Computed values

Crystal & Symmetry & System & Theory & Remark & Result & experiment \\
\hline
SrMgAuGa & R3m & - & DFT (LDA) & - & density of states within about 0.2 eV of the Fermi energy 0.585 states/eV per atom & - \\
YLiO$_{2}$ & P6$_{3}$/mmc & - & DFT-PBEsol & without LO-TO splitting & top zone-centre optical mode 891 1/cm & - \\
KRbF$_{4}$ & Cmmm & - & DFT-HSE06 & doubtful: the cell and its end members may not have kept one structure & ΔH$_{mix}$ relative to RbF$_{2}$ (I4/mmm) and KF$_{2}$ (I4/mmm) 6.580 meV atom⁻¹ & - \\
RbK2Br3 & P-3m1, trigonal & - & DFT-r2SCAN & without LO-TO splitting & top zone-centre optical mode 147 1/cm & - \\
Au$_{2}$GeSb & R3m & - & MACE-MPA-0 (machine-learned potential) & - & Voigt–Reuss–Hill shear modulus 7.56 GPa; E$_{VRH}$ 21.92 GPa; elastic stiffness constant C$_{11}$ 72.27 GPa; elastic stiffness constant C$_{12}$ 65.45 GPa; elastic stiffness constant C$_{13}$ 69.09 GPa; elastic stiffness constant C$_{33}$ 108.9 GPa & - \\
KAcSnPbSe$_{4}$ & I-4m2 & - & TASK & - & harmonic mean of the directional hole effective masses 0.145 m0 & - \\
ZrSnPtS$_{4}$Se$_{2}$ & Cm & - & r2SCAN+rVV10 & - & formation energy per atom -0.89 eV per atom & - \\
CaZrSiGeO$_{7}$ & P1 & - & MACE-MPA-0 (machine-learned potential) & - & volume 13.5 Å^3/atom & - \\
CsYTe$_{2}$ & P-3m1 & - & TPSSh & - & calculated direct gap E$_{g}$,dir 2.302 eV & - \\
Ba2Se5S & C2 & - & DFT-PBEsol & - & volume 30.2 Å^3/atom & - \\
LaSc$_{3}$S$_{4}$ & Pm-3m & biaxially strained by -0.75% in the (001) plane & DFT-HSE06 & - & density of states within about 0.2 eV of the Fermi energy 0.459 states/eV per atom; E$_{strained}$ − E$_{unstrained}$ 1.827 meV atom⁻¹; average in-plane stress (tensile positive) -2.010 GPa & - \\
RbMgAuS2 & Cmme & - & SOGGA & - & average electron effective mass 0.37 m0 & - \\
powellite (calcium molybdenum oxide) & - & +3% uniaxial deformation along [110] & DFT-r2SCAN & - & volume 13.1 Å^3/atom & unstrained CaMoO4 (I41/a): volume = 12.98 Å³/atom (diffraction) \\
Hg$_{2}$SSe & I-42d & - & SCAN+rVV10 & - & volume 27.1 Å^3/atom & - \\
digallium trisulfide & Cm & - & DFT-r2SCAN & - & formation energy per atom -0.83 eV per atom & Ga2S3 (Cc): formation enthalpy = -122.8 kcal/mol (298 K) \\
Ta$_{2}$NbSn$_{3}$Se$_{6}$ & P-62m & - & MACE-MPA-0 (machine-learned potential) & - & bulk modulus 60 GPa & - \\